Calculated properties

compound & space group & case & theory & remark & result & lab value \\
\hline
wurtzite cadmium(II) selenide & P6_3mc & - & PBE+D3(BJ) & without LO-TO splitting & highest zone-center phonon 186 cm⁻¹ & - \\
AlBN2 & P3m1 & - & PET-OMAD-S (machine-learned potential) & - & formation energy -1.06 eV per atom & - \\
ordered CdTe0.75Se0.25 & P-43m & biaxially strained by +0.5% in the (111) plane & SevenNet-l3i5 (machine-learned potential) & - & volume 35.0 Å³ per atom & - \\
ordered Mg0.125Zn0.875Te & Pm & - & SevenNet-l3i5 (machine-learned potential) & - & formation energy -0.52 eV per atom & - \\
C5Ge2Si5 & Pmm2 & - & PET-MAD-S 1.6 (machine-learned potential) & - & lowest optical phonon at the zone centre (negative if imaginary) 88.50 cm⁻¹ & - \\
ordered Mg0.5Zn0.5O & Pmn2_1 & biaxially strained by -1% in the (001) plane & rigid-ion Morse (force field) & - & energy relative to the unstrained cell 0.524 meV/atom; mean in-plane stress, positive in tension -0.670 GPa & - \\
RbNaGeAs2 & Ima2 & - & PET-OMat-S (machine-learned potential) & without LO-TO splitting & highest zone-center phonon 257 cm⁻¹ & - \\
calcium titanium trioxide & P4mm & keeping the PbTiO3 lattice & HSEsol & - & computed smallest direct gap 4.446 eV & unstrained CaTiO3 (orthorhombic perovskite, Pnma): smallest direct gap 3.5 eV (Gamma-Gamma, approximate) \\
MgZn4O5 & P3m1 & +1% biaxial strain in the (0001) plane & DFT-PBEsol & - & lattice constant a 3.281 Å; lattice constant c 25.67 Å; density 5.077 g/cm³; mean distance to the nearest neighbour 1.980 Å; shortest distance from Mg to its first shell of neighbours 1.970 Å; longest distance from Mg to its first shell of neighbours 1.989 Å & - \\
ZrMoSi4 & P2 & - & MACE-MPA-0 (machine-learned potential) & - & volume 15.0 Å³ per atom & - \\
BAlNSb & R3m & pressure: 4 GPa & PET-OMat-S (machine-learned potential) & - & volume 13.4 Å³ per atom & - \\
Mg2PtPd & Fm-3m & - & DFT-PBE & - & density of states within about 0.2 eV of the Fermi level 0.372 states/eV per atom; mean Fermi velocity 7.669 10⁵ m/s & - \\
hcp elemental cadmium & P6_3/mmc & - & DFT-PBEsol & doubtful: the k-mesh, or the interpolation on it, may be too coarse & volume 20.7 Å³ per atom & volume 21.59 Å³/atom (diffraction) \\
yttrium orthoniobate & Cmmm & - & DFT-PBEsol & - & electron effective mass 0.83 electron masses & - \\
FeB-type hafnium monosilicide & Pnma & -2% uniaxial strain parallel to [100] & rev-vdW-DF2 & - & density of states within about 0.2 eV of the Fermi level 0.214 states/eV per atom; energy relative to the unstrained cell 4.040 meV/atom; uniaxial stress, positive in tension -3.751 GPa & - \\
ordered Al0.5In0.5P & P4/mmm & - & DFT (r2SCAN) & - & formation energy -0.16 eV per atom & - \\